Simulation summary

According to MACE-MPA-0 (machine-learned potential), hexagonal barium lithium silicide BaLiSi in #194 has a bulk modulus of 31 GPa.
According to MACE-MPA-0+D3(BJ) (machine-learned potential), monoclinic strontium bismuth tantalum oxide Sr2BiTaO6 in #12 has a bulk modulus of 128 GPa.
At the MACE-MPA-0 (machine-learned potential) level, tetragonal intermetallic LiTaPt2 in #123 shows a bulk modulus of 121 GPa.
According to GGA-PBEsol, rhombohedral strontium bismuth iodide Sr2BiI in #166 has a bulk modulus of 23 GPa.
According to MACE-MPA-0 (machine-learned potential), orthorhombic intermetallic Ti3Rh6SnPb2 in #71 has a bulk modulus of 174 GPa.
According to SevenNet-l3i5 (machine-learned potential), cubic intermetallic V6MnCo in #200 has a bulk modulus of 220 GPa.
According to GGA-PBEsol, tetragonal scandium platinum germanide ScPt3Ge in #99 has a bulk modulus of 144 GPa.
According to MACE-MPA-0 (machine-learned potential), tetragonal intermetallic Pt2Pd3 in #139 has a bulk modulus of 192 GPa.
According to GGA-PBEsol, rhombohedral intermetallic La2Mn17 in #166 (remark: doubtful) has a bulk modulus of 147 GPa.
According to GGA-PBEsol, orthorhombic intermetallic TiWMoCo in #44 has a bulk modulus of 218 GPa.
According to PET-OMat-S (machine-learned potential), cubic hafnium gold nitride Hf3AuN in #221 has a bulk modulus of 171 GPa.
According to r2SCAN meta-GGA, tetragonal Ta2Mn4GeSi in #123 (at the lattice parameters of V2Mn4GeSi) has a bulk modulus of 383 GPa.
Experiment gives BaSnO3 (cubic perovskite, Pm-3m) a bulk modulus of 176 GPa (powder, 300 K, high-pressure synchrotron x-ray diffraction). At the r2SCAN meta-GGA level, cubic BaSnO3 in #221 (external pressure of 2 GPa) shows a bulk modulus of 168 GPa.
According to SevenNet-0 (machine-learned potential), cubic hafnium aluminum carbide Hf6Al2C in #225 has a bulk modulus of 112 GPa.
Experiment gives WS2 (P63/mmc) a bulk modulus of 61 GPa. At the vdW-DF2 level, cubic tungsten sulfide WS2 in #205 shows a bulk modulus of 126 GPa.
According to SevenNet-l3i5 (machine-learned potential), tetragonal ordered W0.5Mo0.5Ni in #123 has a bulk modulus of 256 GPa.
At the PET-OMat-S (machine-learned potential) level, Fe3Mo in Pm-3n shows a bulk modulus of 198 GPa.
As measured, SrO (Fm-3m) has a bulk modulus of 88 GPa (ultrasonic pulse-echo). According to AM05, hexagonal strontium oxide SrO in #194 (remark: doubtful) has a bulk modulus of 72 GPa.
At the GGA-PBEsol level, CdPbTe2 in P4/mmm shows a bulk modulus of 49 GPa.
At the PET-OMat-S (machine-learned potential) level, tetragonal intermetallic NbVPt2 in #123 shows a bulk modulus of 226 GPa.
At the GGA-PBEsol level, Hf4FeCu3 in P4/mmm shows a bulk modulus of 148 GPa.
According to MACE-MPA-0 (machine-learned potential), orthorhombic HgAlNO in #51 has a bulk modulus of 86 GPa.
At the PET-MAD-S 1.6 (machine-learned potential) level, tetragonal barium magnesium fluoride Ba2MgF6 in #139 shows a bulk modulus of 68 GPa.
According to PET-OMat-S (machine-learned potential), orthorhombic lutetium cobalt nickel silicide Lu2Co3NiSi4 in #72 (Ibam ordering, 50% unlike pairs) has a bulk modulus of 146 GPa.
According to r2SCAN meta-GGA, hexagonal niobium boride NbB2 in #194 (at the lattice parameters of WB2) has a bulk modulus of 371 GPa.
According to PET-OMAD-S (machine-learned potential), tetragonal palladium tin germanide Pd5SnGe in #123 has a bulk modulus of 163 GPa.
At the GGA-PBEsol level, tetragonal intermetallic Sc2CoAl in #123 shows a bulk modulus of 95 GPa.
According to HSE06 hybrid DFT, Ir2Ga2Sn in P-3m1 has a bulk modulus of 173 GPa.
According to GGA-PBEsol, tetragonal intermetallic Y2NiZn in #123 has a bulk modulus of 78 GPa.
At the GGA-PBEsol level, orthorhombic yttrium niobium oxide Y3NbO7 in #63 shows a bulk modulus of 149 GPa.
At the r2SCAN meta-GGA level, tetragonal intermetallic Mo6SnPb in #123 shows a bulk modulus of 216 GPa.
According to optB88-vdW, cubic AuGeSb in #216 has a bulk modulus of 69 GPa.